compound	space group	case	theory	remark	calculated band gap E_g [eV]	experiment
GaPtW₆	Pm-3, no. 200	-	HSE06 hybrid DFT	-	0.00	-
GaS	R-3m, no. 166	under uniaxial strain of -1% in the [0001] direction	HSE06+D3(BJ)	-	2.34	GaS (3-layer polytype, R-3m): band gap 2.55 eV (film, room-temperature photoluminescence)
AgSr₂LiO₄	P4/mmm, no. 123	under uniaxial strain of -3% in the [001] direction	AM05	-	0.57	-
SrTiP2O8	C2/m	-	HSE06 hybrid DFT	-	4.39	SrTiP2O8 (phase not stated): optical gap 3.6 eV (UV absorption edge, UV-Vis absorption)
SnMgO₂	I4mm, no. 107	(100)-plane biaxial strain: +0.5%	B3LYP	-	3.40	-
Ru₂BaSb₂	I4/mmm, no. 139	-	HSEsol	-	0.00	-
Nb₅TaZr₂S₁₂	P1, no. 1	-	HSE06 hybrid DFT	-	1.06	-
Nb2GaAl3	R-3m	on the lattice of Hf2GaAl3	DFT (PBEsol)	-	0.00	-
ScIn₂Cu₃O₆	C2/m, no. 12	cell parameters taken from Cu₃In₂AlO₆	DFT-LDA	-	1.26	-
Ba2CN2BrI	Cm	at 6 GPa	SCAN	-	4.14	-
WSnSSe3	Pmn21	-	HSE06 hybrid DFT	-	0.00	-
TaAg₃S₂Te₂	C2, no. 5	cell parameters taken from Ag₃BiS₂Te₂	HSE06 hybrid DFT	-	1.31	-
Sn₂Si₃Ge₅	R3m, no. 160	[0001]–[1-100] shear strain: +0.75%	r²SCAN+rVV10	doubtful: so small a gap may close between the k-points	0.02	-
CdTiTeO6	P312	-	DFT (PBEsol)	-	1.96	-
LaBr2Cl	Cmcm	-	HSE06 hybrid DFT	-	4.64	-
Nb₃AsP₂	P-6m2, no. 187	-	mBEEF	-	0.00	-